Computed values

DFT (r2SCAN) gives MnNi4Th (space group No. 216) a volume of 14.2 Å³ per atom.
DFT (PBE) predicts that 2H-AlCuO2 has a volume of 10.2 Å³ per atom. Experimentally, it has a volume of 9.99 Å³/atom (diffraction).
r2SCAN+rVV10 gives As2Mn5Se2 (space group No. 156) a volume of 22.4 Å³ per atom.
DFT (PBE) gives LaHoSeS2 (space group Pnma) a volume of 30.3 Å³ per atom.
r2SCAN+U predicts that LaMnO4Sr (space group No. 107) has a volume of 13.5 Å³ per atom.
DFT (PBE) predicts that N4V5Zr3 (space group No. 25) has a volume of 12.3 Å³ per atom.
r2SCAN+U gives Cr4K3O12 (space group No. 146) a volume of 15.8 Å³ per atom.
DFT (r2SCAN) gives AgCuFe2Te4 (space group No. 6) a volume of 27.8 Å³ per atom.
hybrid DFT (HSE06) predicts that BaO4Se (space group No. 62) has a volume of 16.1 Å³ per atom. Measurements on it find a volume of 15.63 Å³/atom (293 K, diffraction).
DFT (r2SCAN) predicts that B2 HfIr (no spin) has a volume of 17.4 Å³ per atom.
DFT (r2SCAN) gives IrPtRh2 (space group No. 160) a volume of 14.3 Å³ per atom.
DFT (r2SCAN) gives GaMn2 (space group No. 129) a volume of 15.4 Å³ per atom.
DFT (r2SCAN) gives H6MgRuY (space group No. 216) a volume of 9.0 Å³ per atom.
DFT (r2SCAN) predicts that Bi2Pr (space group No. 64) has a volume of 32.7 Å³ per atom.
DFT (PBE) predicts that EuSe2 (space group No. 140) has a volume of 26.1 Å³ per atom.
DFT (r2SCAN) predicts that In2Po4Ra (space group No. 70) has a volume of 43.7 Å³ per atom.
DFT (r2SCAN) gives Cu4Ge4Lu3 (space group No. 71) a volume of 16.7 Å³ per atom.
r2SCAN+rVV10 gives Be2CdMgTe4 (space group No. 121) a volume of 27.8 Å³ per atom.
DFT (PBE) gives Ba2Cr3Cs2F12 (space group No. 12) a volume of 18.1 Å³ per atom.
DFT (r2SCAN) predicts that PbTa2O6 (space group P4/mmm) has a volume of 13.9 Å³ per atom.
PBE+U gives LiNiO2 (space group No. 13) a volume of 8.8 Å³ per atom.
r2SCAN+rVV10 predicts that Cu5I13Ti2 (space group No. 1) has a volume of 31.3 Å³ per atom.
r2SCAN+rVV10 gives BBiK2S4 (space group No. 11) a volume of 25.9 Å³ per atom.
r2SCAN+U gives FeMo2O4 (space group No. 63) a volume of 11.2 Å³ per atom.